First-principles data

Crystal, Symmetry, Theory, Remark, Result, experimental value
WS₃, P4/nmm, PET-OMAD-S (machine-learned potential), -, elastic stiffness c44 0.96 GPa; Voigt-Reuss-Hill Poisson ratio ν_VRH 0.279, -
Mn₄CoPtNi₂, P4mm, PET-OMat-S (machine-learned potential), -, elastic stiffness c44 102.0 GPa, -
FeCo₂Pd, P4/mmm, PET-OMat-S (machine-learned potential), -, elastic stiffness c44 115.3 GPa; Voigt-Reuss-Hill Poisson ratio ν_VRH 0.303; longitudinal sound velocity v_l (polycrystalline) 5.371 km s⁻¹; v_t (polycrystal) 2.856 km s⁻¹; Debye temperature from elastic constants 411.1 K, -
MgHg₄Se₂Te₃, I-4m2, PET-MAD-S 1.6 (machine-learned potential), -, elastic stiffness c44 20.00 GPa; Voigt-Reuss-Hill Poisson ratio ν_VRH 0.358; longitudinal sound velocity v_l (polycrystalline) 2.901 km s⁻¹; v_t (polycrystal) 1.364 km s⁻¹; Debye temperature from elastic constants 143.4 K, -
Nb₈Ni₂SiSb, P422, PET-OMat-S (machine-learned potential), -, elastic stiffness c44 84.17 GPa; Voigt-Reuss-Hill Poisson ratio ν_VRH 0.317; longitudinal sound velocity v_l (polycrystalline) 5.724 km s⁻¹; v_t (polycrystal) 2.961 km s⁻¹; Debye temperature from elastic constants 382.9 K, -
GeSi₃C₃Sn, P3m1, PET-OMAD-S (machine-learned potential), -, elastic stiffness c44 53.67 GPa, -
erniggliite (Tl₂As₂SnS₆), -, PET-MAD-S 1.6 (machine-learned potential), -, elastic stiffness c44 9.57 GPa; Voigt-Reuss-Hill Poisson ratio ν_VRH 0.290; longitudinal sound velocity v_l (polycrystalline) 3.136 km s⁻¹; v_t (polycrystal) 1.705 km s⁻¹; Debye temperature from elastic constants 191.0 K, -
TiN, -, WC, -, elastic stiffness c44 169.6 GPa; Voigt-Reuss-Hill Poisson ratio ν_VRH 0.226; longitudinal sound velocity v_l (polycrystalline) 10.14 km s⁻¹; v_t (polycrystal) 6.033 km s⁻¹; Debye temperature from elastic constants 941.8 K, "C44 163 GPa (cubic), Poisson's ratio 0.25, longitudinal speed of sound 9.4 km/s (Brillouin scattering), transverse speed of sound 5.72 km/s (Brillouin scattering), Debye temperature 636 K (rock-salt (B1))"
Sr₃MgNb₂O₉, P-3m1, SevenNet-l3i5 (machine-learned potential), -, elastic stiffness c44 58.27 GPa; Voigt-Reuss-Hill Poisson ratio ν_VRH 0.291; longitudinal sound velocity v_l (polycrystalline) 6.551 km s⁻¹; v_t (polycrystal) 3.558 km s⁻¹; Debye temperature from elastic constants 498.0 K, -
InAlO₃, R32, MACE-MPA-0+D3(BJ) (machine-learned potential), -, elastic stiffness c44 84.19 GPa; Voigt-Reuss-Hill Poisson ratio ν_VRH 0.300; longitudinal sound velocity v_l (polycrystalline) 7.282 km s⁻¹; v_t (polycrystal) 3.892 km s⁻¹; Debye temperature from elastic constants 588.3 K, -
Y₂Pt₂AsSb, R3m, DFT (PBE), doubtful, elastic stiffness c44 33.70 GPa; Voigt-Reuss-Hill Poisson ratio ν_VRH 0.338; longitudinal sound velocity v_l (polycrystalline) 4.026 km s⁻¹; v_t (polycrystal) 1.994 km s⁻¹; Debye temperature from elastic constants 233.7 K, -
Y3Ti3Al2C2, P4mm, PET-OMat-S (machine-learned potential), -, elastic stiffness c44 59.04 GPa, -
beta-MoSi2, P6222, DFT (PBEsol), -, elastic stiffness c44 148.8 GPa; Voigt-Reuss-Hill Poisson ratio ν_VRH 0.210; longitudinal sound velocity v_l (polycrystalline) 8.258 km s⁻¹; v_t (polycrystal) 5.001 km s⁻¹; Debye temperature from elastic constants 695.6 K, "MoSi2 (I4/mmm): Poisson's ratio 0.17 (ceramic), Debye temperature 759 K (single crystal, from elastic constants, from pulse-echo elastic constants at room temperature)"
rock-salt VC, Fm-3m, optB88-vdW, -, elastic stiffness c44 187.9 GPa; Voigt-Reuss-Hill Poisson ratio ν_VRH 0.218; longitudinal sound velocity v_l (polycrystalline) 10.07 km s⁻¹; v_t (polycrystal) 6.042 km s⁻¹; Debye temperature from elastic constants 954.9 K, Poisson's ratio 0.22 (cubic)
Cu3Au-type Ni₃Mn, -, DFT (PBE), -, elastic stiffness c44 133.6 GPa; maximum atom-resolved spin moment 3.158 μ_B, "ordered moment 3.15 μB (for Mn, atomically ordered alloy, approximate value)"
wurtzite InN, P63mc, DFT-LDA, -, elastic stiffness c44 49.40 GPa; Voigt-Reuss-Hill Poisson ratio ν_VRH 0.327; Vickers hardness predicted by an empirical model 8.512 GPa; longitudinal sound velocity v_l (polycrystalline) 5.599 km s⁻¹; v_t (polycrystal) 2.837 km s⁻¹; Debye temperature from elastic constants 381.6 K, "Vickers hardness 11.2 GPa, Debye temperature 660 K (wurtzite, calorimetric, calorimetry); InN (P63mc): C44 55 GPa (film, grazing-incidence inelastic x-ray scattering)"